Simulation summary

Rb₂SrSn₂S₄ [C2/m, #12] / DFT-LDA / volume 27.8 A^3/atom
Na₃Sr₃AsPSb [P6̄, #174] / r2SCAN meta-GGA / hole eff. mass (directional harmonic avg.) 0.405 mₑ / mixing energy relative to Na₃Sr₃P₂Sb and Na₃Sr₃As₂Sb in the P6̄2m structure 0.715 meV/atom
Lu₂SnCl₂ [P3̄m1, #164], two-dimensional crystal, 1 layer / r²SCAN+D3(BJ) / ⟨dNN⟩ 2.817 angstrom / z_max − z_min of the atomic positions 6.485 angstrom / cell parameter a 4.077 angstrom
NaScP₂S₆ [Fdd2, #43], Hf dopant on a Sc site (Hf_Sc), 1 in 4 / HSE06 hybrid DFT (remark: doubtful: it includes the strain energy of another functional's geometry) / substitution energy 2.01 eV
U₂Co₂Sn [P4/mbm, #127] / DFT (PBEsol) / cell parameter a 7.216 angstrom / unit cell dimension c 3.343 angstrom / density ρ 13.60 g/cm3 / ⟨dNN⟩ 2.672 angstrom / shortest interatomic distance d_min 2.639 angstrom; vs measured: a = 7.208 Å (X-ray diffraction)
SrZnO₂(100) surface [Pnma, #62], 14.5 Å film / BEEF-vdW (remark: doubtful: the cells may differ in a second way, such as a distortion that only some of them made, so their differences needn't come from the stated change) / calculated bandgap 1.00 eV; vs measured: SrZnO2 (Pnma): band gap = 3.95 eV (nanostructure, optical absorption edge)
Sr₃Au₂Sn₂(001) surface [C2/m, #12], 7.6 Å film / HSE06 hybrid DFT / calculated bandgap 0.00 eV
Sc₆CN₂(100) surface [C2/m, #12], 20.6 Å film / DFT-LDA / DOS within ~0.2 eV of EF 0.725 states/eV per atom
CsK₃Te₂Cl₈I₄ [P4̄m2, #115] / HSE06 hybrid DFT / median energy of optical excitations 5.606 eV
beta-Ti₃Au / BLYP / DOS within ~0.4 eV of EF 1.146 states/eV per atom
Ta5GaSi2 [Fmmm], Zn substituting for Ga, 1 in 4 / DFT (PBEsol) / substitution energy 0.88 eV
HgGaTeI [P3m1, #156] / HSE06+D3(BJ) / calculated bandgap 1.49 eV